crystal & space group & case & observed & method & remark & result \\
\hline
Mo$_{2}$Ru$_{5}$ & R$\bar{3}$m, no. 166 & Au at the Ru position (site 3 of 3), with 20% gold & - & PBEsol & - & electronic density of states near the Fermi level (within about 0.4 eV) 0.941 states/eV per atom \\
SrCaInN & Cmcm, no. 63 & - & - & PBEsol & - & electronic density of states near the Fermi level (within about 0.2 eV) 0.337 states/eV per atom; G$_{VRH}$ 27.88 GPa; aggregate Young's modulus Y (VRH) 68.62 GPa; isotropic Poisson ratio (VRH) 0.231; polycrystalline longitudinal sound velocity 4.198 km/s; shear sound speed (polycrystalline) 2.484 km/s \\
WMo2Al8 & C2/m & (100) surface, 4.5 Å film & - & PBEsol & - & electronic density of states near the Fermi level (within about 0.2 eV) 0.566 states/eV per atom \\
W3Mo3Al2 & R32 & neutral Mo vacancy, 32-atom cell & - & rev-vdW-DF2 & - & electronic density of states near the Fermi level (within about 0.4 eV) 0.509 states/eV per atom \\
L12 ytterbium trialuminide & - & - & formation enthalpy -130 kJ/mol (give or take 0.021, by direct calorimetry) & r2SCAN & doubtful & enthalpy of formation -0.39 eV per atom \\
KAsF6 & C2/m & (010) surface, 7.7 Å film & - & HSE06 & - & calculated E$_{gap}$ 8.49 eV \\
TlHCl$_{2}$ & P2$_{1}$/m, no. 11 & - & - & r2SCAN+rVV10 & - & enthalpy of formation -0.90 eV per atom \\
PbCdI4 & No. 12 & freestanding sheet, 2 ML & - & HSE06+D3 & - & electron affinity (EA) 3.63 eV \\